DFT results

formula & symmetry & system & experiment & method & remark & atomic volume [Å^3/atom] \\
\hline
AtBiS & P2$_1$/m & - & - & r2SCAN meta-GGA & - & 38.6 \\
Ru$_2$Si$_2$Yb & I4/mmm & - & - & PET-OMat-S (machine-learned potential) & - & 16.4 \\
TiCu2Al & Fm-3m & - & volume 13.66 Å³/atom (diffraction) & PBEsol+SOC & - & 13.2 \\
TaHf2Mo3Al2 & C2 & - & - & HSE06 hybrid DFT & - & 17.1 \\
BaPdSi$_2$Sn & I4mm & - & - & PET-OMAD-S (machine-learned potential) & - & 21.8 \\
Li2O & Fm-3m & +4.5% uniaxial strain along [001] & unstrained Li2O (Fm-3m): volume 8.19 Å³/atom (diffraction) & BEEF-vdW & - & 8.6 \\
Zn4N2BrI & R-3m & - & - & DFT-LDA & - & 14.8 \\
CdCu$_2$Se$_4$Si & Pmn2$_1$ & [010] axis strained uniaxially by +3% & - & SevenNet-l3i5 (machine-learned potential) & - & 23.4 \\
Bi$_2$InTl & I$\bar{4}$2d & - & - & GAM & - & 45.7 \\
Pt$_5$W & P$\bar{6}$2m & at 3 GPa & - & HSE06 hybrid DFT & - & 15.0 \\
AsIn$_4$Sb$_3$ & R3m & - & - & MACE-MPA-0 (machine-learned potential) & - & 34.5 \\
CrNb$_6$ & C2/m & - & - & MACE-MPA-0 (machine-learned potential) & - & 17.2 \\
Ga$_2$GeN$_4$Zn & I$\bar{4}$2m & +1.5% (001) biaxial strain & - & r2SCAN meta-GGA & - & 11.5 \\
Ge2SSe & I41/amd & - & - & BEEF-vdW & - & 22.2 \\
CsCl-type cobalt monosilicide & Pm$\bar{3}$m & - & - & OFR2 & - & 10.4 \\
vanadium pentafluoride & Cc & at 1 GPa & VF5 (Pnma) at ambient pressure: volume 14.16 Å³/atom (diffraction) & r2SCAN+D3(BJ) & doubtful: two programs disagree under rVV10 & 13.0 \\
inverse Heusler GaMn$_2$Ni & F$\bar{4}$3m & - & - & r2SCAN meta-GGA & - & 13.6 \\
Na2OsZnC6N6 & Fm-3m & - & - & DFT-LDA & - & 17.8 \\
MoRh$_2$Ti$_3$ & P4/mmm & - & - & PET-OMat-S (machine-learned potential) & - & 15.2 \\
Cu$_2$HgSe$_3$SnTe & Cm & -0.5% (010) biaxial strain & - & HSE06 hybrid DFT & - & 26.1 \\
Cd$_2$S$_3$SeZn$_2$ & Cmm2 & - & - & BEEF-vdW & - & 24.3 \\
Cr$_4$HfNb & F$\bar{4}$3m & +1.5% (110) biaxial strain & - & HSE06 hybrid DFT & - & 14.2 \\
Al$_2$Si$_4$W$_3$ & C2 & - & - & DFT (PBEsol) & - & 13.8 \\
BrS$_2$Sb$_2$ScSe$_2$ & C2/m & [010] axis strained uniaxially by +1% & - & rVV10 & - & 25.8 \\
β-C$_2$CuRb & - & - & volume 24.47 Å³/atom (diffraction) & DFT (PBEsol) & - & 24.4 \\
CdO$_2$Zn & I$\bar{4}$2d & - & - & r2SCAN+D3(BJ)-ATM & - & 13.7 \\
AlB$_2$InP$_4$ & Pmm2 & at 7.5 GPa & - & r2SCAN meta-GGA & - & 15.8 \\
Al$_2$Mo$_3$Ru$_3$ & R32 & - & - & SCAN & - & 14.3 \\
C$_2$CdPTi$_4$ & P$\bar{6}$m2 & - & - & OFR2 & - & 13.6 \\
Ge$_5$N$_8$Sn & R$\bar{3}$m & - & - & DFT (PBEsol) & - & 10.5 \\
MoSiC2 & Pmn21 & - & - & DFT (PBEsol) & - & 11.4 \\
Na2HfBr2I4 & C2/m & - & - & DFT (PBEsol) & - & 36.5 \\